AcCsSSe(11-20) slab (#160), slab thickness = 6.7 Å
functional: TASK
E_vac − E_VBM: 3.8 eV

CaO6SnTe(11-20) slab (#149), slab thickness = 7.9 Å
functional: r²SCAN+D3(BJ)-ATM
E_vac − E_VBM: 7.2 eV

Cd2Te3Zn(100) slab (#5), slab thickness = 13.5 Å
functional: HSE06
E_vac − E_VBM: 5.8 eV

Ag2KO4V(100) slab (#121), slab thickness = 14.5 Å
functional: HISS
E_vac − E_VBM: 6.7 eV

SnSe (tin selenide) (#11), free-standing 2D crystal, 4-layer slab
functional: r²SCAN+rVV10
remark: doubtful: the cells may differ in a second way, such as a distortion that only some of them made, so their differences needn't come from the stated change
E_vac − E_VBM: 4.4 eV
expt.: SnSe (orthorhombic (GeS-type, Pnma)): ionisation energy 4.92 eV ((100) face, XPS secondary cut-off)

CdZn3Te4 (Cm), (010) surface, 8.7 Å film
functional: r2SCAN
E_vac − E_VBM: 5.5 eV

PtS2 (platinum disulfide) (#227), (001) face, slab thickness = 12.5 Å
functional: HISS+SOC
E_vac − E_VBM: 6.4 eV

AgAlS2 (silver aluminum sulfide) (#33), (100) face, slab thickness = 9.9 Å
functional: PBEsol
E_vac − E_VBM: 6.0 eV

MgTlO6I (P312), (11-20) surface, 10.4 Å film
functional: HSE06
E_vac − E_VBM: 8.8 eV

B2NP (R3m), (11-20) surface, 5.8 Å film
functional: PBEsol
E_vac − E_VBM: 5.1 eV

KRhSe2(11-20) slab (#160), slab thickness = 7.7 Å
functional: PBEsol
E_vac − E_VBM: 3.7 eV

Ag2CdGeSe3Te(010) slab (#8), slab thickness = 8.4 Å
functional: PBEsol
E_vac − E_VBM: 5.6 eV

Cd2In2O5(11-20) slab (#160), slab thickness = 5.3 Å
functional: HSEsol+SOC
E_vac − E_VBM: 6.2 eV

Al2Se3 (aluminum selenide) (#44), (110) face, slab thickness = 10.9 Å
functional: HSE03
E_vac − E_VBM: 6.8 eV

As2F12Zn (#2), free-standing 2D crystal, 1 ML
functional: HSE06+D3
E_vac − E_VBM: 12.5 eV

ordered BaSe0.5Te0.5(11-20) slab (#166), slab thickness = 9.5 Å
functional: r2SCAN
E_vac − E_VBM: 4.2 eV

Ge3N4O3Y2, thin film exposing the (100) face, approximately 8 Å thick, indexed in the ordered unit cell, with As on the outermost N sites
functional: HSE03
E_vac − E_VBM: 5.8 eV

BaCoO8V2(10-10) slab (#147), slab thickness = 4.5 Å
functional: r2SCAN
E_vac − E_VBM: 7.6 eV

ordered MgSe0.5Te0.5(11-20) slab (#160), slab thickness = 15.3 Å
functional: PBEsol
E_vac − E_VBM: 5.8 eV

GaO2Tl(010) slab (#46), slab thickness = 4.0 Å
functional: HISS
E_vac − E_VBM: 6.4 eV

CsInP2Zn(010) slab (#12), slab thickness = 4.2 Å
functional: r2SCAN
E_vac − E_VBM: 4.0 eV

LaInPo2 (Amm2), (010) surface, 8.9 Å film
functional: r2SCAN
E_vac − E_VBM: 4.6 eV

CsAlH2 (Cmcm), (100) surface, 5.9 Å film
functional: r²SCAN+SOC
E_vac − E_VBM: 1.8 eV

NbO4V(001) slab (#13), slab thickness = 5.0 Å
functional: r2SCAN
E_vac − E_VBM: 4.9 eV

KLuO2(11-20) slab (#194), slab thickness = 5.0 Å
functional: PBEsol
E_vac − E_VBM: 3.0 eV

AlAsInSb(11-20) slab (#156), slab thickness = 13.0 Å
functional: HISS
E_vac − E_VBM: 5.5 eV

AlMg2NaSe4(100) slab (#121), slab thickness = 9.4 Å
functional: PBEsol
E_vac − E_VBM: 5.7 eV

AsSe2 (#12), free-standing 2D crystal, 2-layer slab
functional: optB88-vdW
remark: doubtful
E_vac − E_VBM: 5.0 eV

ordered Na0.5Li0.5O(11-20) slab (#194), slab thickness = 6.6 Å
functional: PBEsol
E_vac − E_VBM: 3.6 eV

HgMg2Se5Zn2(11-20) slab (#160), slab thickness = 8.3 Å
functional: HSE06
E_vac − E_VBM: 6.3 eV

Pt4S3Se3Te2 (Cm), sheet, 1 layer
functional: rVV10
remark: doubtful
E_vac − E_VBM: 5.6 eV

Hf2S4Se2Zr, vanadium dopant on a Zr site in a sheet, on 1 of 4 sublattice sites
functional: HISS
remark: doubtful: the run may have ended in a false, metastable or unconverged electronic or spin state
E_vac − E_VBM: 7.1 eV